First-principles data

[PET-OMat-S (machine-learned potential)] monoclinic Hf5ZrCN5 (space group Cm): Voigt–Reuss–Hill shear modulus = 146.1 GPa, isotropic Young's modulus in the Voigt–Reuss–Hill (VRH) scheme = 366.0 GPa, VRH Poisson's ratio = 0.253, polycrystalline P-wave velocity = 5.969 km s⁻¹, polycrystalline shear wave velocity = 3.433 km s⁻¹, θD from elastic constants = 497.2 K
[r2SCAN] La2TiRuO6 (space group P4/mmm), at 2 GPa: relative volume variation = -0.958 %
[PBEsol] orthorhombic NiWMo2 (space group Cmm2), uniaxially strained by +0.8% along [100]: electronic density of states near the Fermi level (within about 0.2 eV) = 0.788 states/eV per atom, average Fermi velocity = 4.627 10⁵ m/s, ΔE vs. the undeformed cell = 0.498 meV per atom, uniaxial stress (tension positive) = 1.528 GPa
[LDA] Mg2Cd2CaZnSe6 (space group Cm) (remark: doubtful: it includes the strain energy of another functional's geometry): enthalpy of formation = -0.96 eV per atom
[LDA] tetragonal FeCoNi (space group I4mm), biaxially strained by +1% in the (100) plane: electronic density of states near the Fermi level (within about 0.2 eV) = 1.259 states/eV per atom, average Fermi velocity = 2.439 10⁵ m/s, spin polarization near EF = -65.35 %, highest spin moment of any atom = 2.474 Bohr magnetons
[LAK] CoTe2 (space group P63/mmc) (remark: doubtful: it includes the strain energy of another functional's geometry): enthalpy of formation = 0.18 eV per atom; vs measured: CoTe2 (Pnnm): formation enthalpy -19.5 kcal/mol (measured at 603-723 K, corrected to 298 K with estimated heat capacity change, emf cell)
[MACE-MPA-0 (machine-learned potential)] cubic cadmium pyroarsenate (Cd2As2O7) (space group Fd-3m): Voigt–Reuss–Hill shear modulus = 88.23 GPa, isotropic Young's modulus in the Voigt–Reuss–Hill (VRH) scheme = 227.3 GPa, second-order elastic constant C11 = 291.4 GPa, second-order elastic constant C12 = 122.5 GPa, second-order elastic constant C44 = 90.87 GPa, VRH Poisson's ratio = 0.288
[GW (G0W0@PBE)] tetragonal ordered In0.5Ga0.5N (space group P-4m2): calculated Eg (direct) = 0.750 eV; vs measured: In0.5Ga0.5N (alloy, wurtzite, P63mc): band gap 1.75 eV (film, 295 K, optical absorption)
[SevenNet-0+D3(BJ) (machine-learned potential)] triclinic Al5InAs3P3 (space group P1), uniaxially strained by +3.6% along [100]: ΔE vs. the undeformed cell = 8.262 meV per atom, uniaxial stress (tension positive) = 3.356 GPa
[revPBE] orthorhombic FePtPdNi (space group Cmmm), biaxially strained by +1.5% in the (001) plane: calculated VBM–CBM gap = 0.00 eV
[MACE-MPA-0 (machine-learned potential)] tetragonal ordered Hf0.25Ti0.75N (space group P4/mmm), biaxially strained by +3% in the (100) plane: atomic volume = 10.7 A^3/atom
[PBE] α-germanium telluride (space group R3m), -1.5% biaxial (11-20) strain at constant perpendicular cell length: ΔE vs. the undeformed cell = 3.402 meV per atom, mean in-plane stress σ∥ (positive = tensile) = -1.338 GPa
[PBE] fcc Fe (space group Fm-3m) (remark: not the ground state): electronic density of states near the Fermi level (within about 0.2 eV) = 1.571 states/eV per atom, average Fermi velocity = 3.673 10⁵ m/s, spin polarization near EF = 16.05 %, highest spin moment of any atom = 1.072 Bohr magnetons, Voigt–Reuss–Hill shear modulus = 141.0 GPa, isotropic Young's modulus in the Voigt–Reuss–Hill (VRH) scheme = 346.1 GPa; vs measured: ordered moment 0.7 μB (γ (fcc), for Fe, approximate, metastable γ-Fe at low temperature), Young's modulus 120 GPa (austenite (fcc), 1185 K, dynamic technique); Fe (Im-3m): shear modulus 81.6 GPa (293 K, soft)
[PBE+U] tetragonal EuPd4Si4 (space group I4/m): total magnetic moment per atom = 0.79 μ_B/atom
[PBEsol] cubic cerium monocarbide (CeC) (space group Fm-3m) (remark: without LO-TO splitting): highest phonon wavenumber at q = 0 (without LO–TO splitting) = 105 cm^-1
[PET-OMat-S (machine-learned potential)] monoclinic RuNiSi2 (space group P21), biaxially strained by -0.8% in the (100) plane: atomic volume = 12.2 A^3/atom